Mn5Si3-type Zr5Si3 (P63/mcm): calculated and measured properties

Band gap
- calculated, GGA-PBE: 0.00 eV
- calculated, vdW-DF-C09: 0.00 eV
- calculated, LDA: 0.00 eV
- calculated, PBE+rVV10L: 0.00 eV
- calculated, r²SCAN: 0.00 eV
- calculated, GGA-PBEsol: 0.00 eV
- calculated, LAK: 0.00 eV
- calculated, r2SCAN+rVV10: 0.00 eV
- lab: 0 eV (a metal, no gap)

Lattice constant a
- calculated, LDA: 7.883 Å
- calculated, vdW-DF3-opt2: 7.969 Å
- calculated, BLYP: 8.093 Å
- calculated, rVV10: 8.023 Å
- calculated, PBE0: 7.968 Å
- calculated, rev-vdW-DF2: 7.976 Å
- calculated, revPBE: 8.032 Å
- calculated, revTPSS: 7.954 Å
- calculated, B3LYP: 8.041 Å
- calculated, BEEF-vdW: 7.995 Å
- calculated, HSE: 7.947 Å
- calculated, r2SCAN+D4: 7.983 Å
- calculated, GGA-PBEsol: 7.933 Å
- calculated, GGA-PBE: 8 Å
- lab: 7.885 Å (hexagonal)
- lab: 7.89 Å (D8_8)
- lab: 7.886 Å (hexagonal)
- lab: 7.903 Å

Lattice constant c
- calculated, vdW-DF3-opt2: 5.54 Å
- calculated, SCAN: 5.567 Å
- calculated, r2SCAN-L: 5.572 Å
- calculated, GGA-PBEsol: 5.511 Å
- calculated, vdW-DF2: 5.696 Å
- calculated, MS2: 5.55 Å
- calculated, BLYP: 5.667 Å
- calculated, r²SCAN: 5.572 Å
- calculated, GGA-PBE: 5.577 Å
- calculated, r2SCAN+D3: 5.538 Å
- calculated, HSE: 5.549 Å
- calculated, PBE0: 5.548 Å
- calculated, optB86b-vdW: 5.544 Å
- calculated, LDA: 5.467 Å
- lab: 5.55 Å
- lab: 5.558 Å (Mn5Si3 type)
- lab: 5.56 Å (D8_8)

Density
- calculated, GGA-PBEsol: 5.98 g/cm³
- calculated, GGA-PBE: 5.804 g/cm³
- calculated, LDA: 6.073 g/cm³
- calculated, r2SCAN+rVV10: 5.85 g/cm³
- calculated, r²SCAN: 5.82 g/cm³
- lab: 5.99 g/cm³
- lab: 6.04 g/cm³ (X-ray)
- lab: 5.88 g/cm³ (hexagonal, theoretical density)
- lab: 5.9 g/cm³

Melting point
- calculated, PET-MAD corrected by r2SCAN, by thermodynamic integration: 2599 K
- lab: 2250 °C, or 2523 K

Volume
- calculated, r2SCANh: 19.19 Å³/atom
- calculated, B3LYP: 19.66 Å³/atom
- calculated, PBE+D3: 18.67 Å³/atom
- calculated, SevenNet-l3i5 (machine-learned potential): 19.43 Å³/atom
- calculated, PET-OMATPES (a learned potential that was trained on r2SCAN), at its own relaxed structure and not DFT's: 19.25 Å³/atom
- calculated, GGA-PBEsol: 18.77 Å³/atom
- calculated, LDA: 18.39 Å³/atom
- calculated, r2SCAN-L: 19.23 Å³/atom
- calculated, r²SCAN: 19.29 Å³/atom
- calculated, GGA-PBE: 19.33 Å³/atom
- calculated, MACE-MPA-0 (a learned potential that was trained on PBE), at its own relaxed structure and not DFT's: 19.05 Å³/atom
- calculated, r2SCAN+rVV10: 19.16 Å³/atom
- calculated, LAK: 19.81 Å³/atom
- calculated, PBE0: 19.07 Å³/atom
- lab: 18.71 Å³/atom (diffraction)